GGA-PBE predicts that As₃B₅N₂ (Imm2) (at 8 GPa) has a lattice parameter a of 3.044 Å, a cell length b of 15.10 Å, a c lattice constant of 4.329 Å, a D_calc of 5.122 g cm⁻³, an average nearest-neighbor distance ⟨dNN⟩ of 1.737 Å and a shortest B nearest-neighbour distance of 1.563 Å. HSE06+D3(BJ) predicts that Cd₆SSe₅ (P3m1) has a calculated VBM–CBM gap of 1.54 eV. SevenNet-0 (machine-learned potential) gives Ba₂O₅Te (C2/c) a shear modulus (VRH average) of 30.54 GPa, a modulus of elasticity (Hill average) of 81.06 GPa, a polycrystalline Poisson's ratio ν (Hill average) of 0.327, a polycrystalline longitudinal sound velocity of 4.446 km s⁻¹, a shear sound speed (polycrystalline) of 2.254 km s⁻¹ and a Debye temperature from elastic constants of 294.6 K. GGA-PBE predicts that SnTiO₃ (tin titanium oxide) (Amm2) (at 5 GPa) has a calculated smallest direct gap of 1.895 eV. HSE06@PBE predicts that LuTaO₄ (lutetium tantalum oxide) (P-4m2) has a calculated smallest direct gap of 5.013 eV. As measured, unstrained Fe0.25Co0.25Ni0.25Pt0.25 (alloy, Fm-3m) has a saturation moment per atom of 1.464 μB (magnetization isotherm at 50 K). LDA predicts that intermetallic FeCoPtNi (Pmmm) (-1.6% biaxial strain in the (010) plane) has a magnetization M of 1.34 Bohr magnetons per atom. GGA-PBE gives intermetallic MnFe₄Co₃ (Cmm2) a density of states within about 0.2 eV of the Fermi energy of 1.014 states/eV per atom, a spin polarization near EF of -11.80 % and a largest on-site spin moment of 2.589 μ_B. SevenNet-l3i5 (machine-learned potential) gives Ba2Hf2Se3Te3 (P-6m2) (at 2 GPa) an average volume per atom of 30.7 Å³/atom. rev-vdW-DF2 gives AlB₂N₃ (Cm) (at 12 GPa) a largest Al–ligand distance in the first coordination shell of 1.914 Å and a (V − V0)/V0 of -6.784 %. GGA-PBEsol gives FePt2Ni (P4/mmm) (at 3 GPa) a magnetization M of 1.18 Bohr magnetons per atom. r²SCAN gives GaTaO₄ (gallium tantalum oxide) (I4₁/amd) a compression modulus of 258 GPa. GGA-PBEsol predicts that a two-dimensional (2D) nanosheet of CoBr₂ (cobalt bromide) (+3% biaxial strain in its plane) has a conduction band minimum below the vacuum level of 5.86 eV. GGA-PBE gives Al₂In₂O₃S₃ (R3) (at 10 GPa) a density of states within about 0.2 eV of the Fermi energy of 0.163 states/eV per atom. PBE+D3(BJ) gives In₄SSe₃ (P3m1) (-0.5% uniaxial strain along [1-100]) a conduction-band effective mass of 0.08 m₀. rev-vdW-DF2 predicts that intermetallic AlW₂ (Fmmm) has an average volume per atom of 15.6 Å³/atom. PBE+D3(BJ) gives InGaAlP₃ (indium gallium aluminum phosphide) (Cm) (+0.5% uniaxial strain along [010]) a conduction-band effective mass of 0.37 m₀.